First-principles data

Al$_{2}$Ga$_{3}$P$_{4}$Sb(11$\bar{2}$0) surface in R3m, 7.9 Å thin film by HSE06 => calculated smallest direct gap 1.869 eV
ScBiTe3 in R3m, sheet, 2 layers by HSE06+D3 => calculated smallest direct gap 0.656 eV
GaCoTaLi in F$\bar{4}$3m by r2SCAN => calculated smallest direct gap 1.632 eV
AcCuTeO6 in P312, (11-20) surface, 5.2 Å film by HSE06 => calculated smallest direct gap 2.563 eV, largest spin moment on one atom 0.000 μB
CoLa$_{4}$Cl$_{5}$ in C2/m by HSE06 => calculated smallest direct gap 0.636 eV
Sr4BiBr5 in C2/m by r2SCAN+D4 => calculated smallest direct gap 1.608 eV
BaPdO3 in P63mc, (10-10) surface, 19.6 Å film by HISS => calculated smallest direct gap 4.361 eV
SrCuBi in P-6m2, (11-20) surface, 4.5 Å film by HSE06 => calculated smallest direct gap 0.576 eV
LuKO$_{2}$(11$\bar{2}$0) surface in R$\bar{3}$m, 5.0 Å thin film by HSE06 => calculated smallest direct gap 2.768 eV
SnZrTe$_{4}$ in Cmc2$_{1}$ by HSE12 => calculated smallest direct gap 0.911 eV
ZrBaN$_{2}$(100) surface in P4/nmm, 6.2 Å thin film by GW (G₀W₀@r2SCAN) => calculated smallest direct gap 2.187 eV [lab value: bulk ZrBaN2 (P4/nmm): smallest direct gap = 1.99 eV (298 K, diffuse reflectance)]
SrS3 in Aea2, (010) surface, 8.1 Å film by HISS => calculated smallest direct gap 3.050 eV
Cs4RbCuSb2 in R-3m, (10-10) surface, 9.1 Å film by HSE06 (remark: doubtful: the gap is so narrow that the bands may be crossed or inverted) => calculated smallest direct gap 0.248 eV
CaSrO$_{2}$(110) surface in P4/mmm, 17.4 Å thin film by HSE06 => calculated smallest direct gap 3.670 eV
PbB$_{2}$Se$_{4}$(100) surface in I422, 3.7 Å thin film by HSE06 => calculated smallest direct gap 1.423 eV
YSO in Cmce, (110) surface, 7.7 Å film by HSE06 => calculated smallest direct gap 3.145 eV
AgCl (silver chloride) in P4$_{2}$/mnm, (100) surface, 10.6 Å thin film by HSE06 => calculated smallest direct gap 2.696 eV [lab value: bulk AgCl (Fm-3m): smallest direct gap = 5.1 eV (roughly, at an unstated temperature, from the absorption edge)]
Ag$_{2}$ClBr in I$\bar{4}$2d by MS2 => calculated smallest direct gap 1.381 eV
TlI$_{3}$ (thallium triiodide) in Pnma, (001) surface, 19.1 Å thin film by HSE06 => calculated smallest direct gap 2.704 eV
Hg3ZnS4 in Cm, (010) surface, 8.1 Å film by HSE06 => calculated smallest direct gap 1.872 eV
WTiO4 in Pmc21, (110) surface, 3.6 Å film by r2SCAN => calculated smallest direct gap 0.664 eV
UB$_{2}$O$_{6}$ (uranyl metaborate) in C2/c by r2SCAN+D4 => calculated smallest direct gap 2.788 eV
Ca5S4Se in C2/m, (010) surface, 8.0 Å film by HSE06 => calculated smallest direct gap 3.210 eV
Pt$_{3}$SnS$_{8}$ in P2/m by r2SCAN+D3(BJ) => calculated smallest direct gap 1.440 eV
Ga$_{2}$In$_{3}$P$_{4}$Sb(010) surface in Cm, 4.1 Å thin film by PBEsol => calculated smallest direct gap 1.639 eV
Sn$_{2}$Pb$_{2}$MgS$_{5}$(11$\bar{2}$0) surface in R3m, 6.0 Å thin film by PBEsol => calculated smallest direct gap 0.476 eV
HgCd$_{2}$MgTe$_{4}$(11$\bar{2}$0) surface in P3m1, 4.6 Å thin film by HSE06 => calculated smallest direct gap 2.944 eV
half-Heusler VRuSb in F-43m, (110) surface, 12.7 Å film by HISS => calculated smallest direct gap 1.134 eV
In$_{2}$AlSe$_{3}$ in P1, sheet, 1 ML by HSE06+D3 => calculated smallest direct gap 2.911 eV
MgSnN2, (100) film, about 9 Å thick ({10-10} on the underlying hexagonal axes), with Pb for the outermost Sn by HSE12 => calculated smallest direct gap 0.889 eV
CaAl2Si2-type BaMg2As2 in P-3m1, (11-20) surface, 6.7 Å film by HSE06 => calculated smallest direct gap 1.572 eV
Cs2CeCl6 in P-3m1, trigonal by OFR2 => calculated smallest direct gap 1.699 eV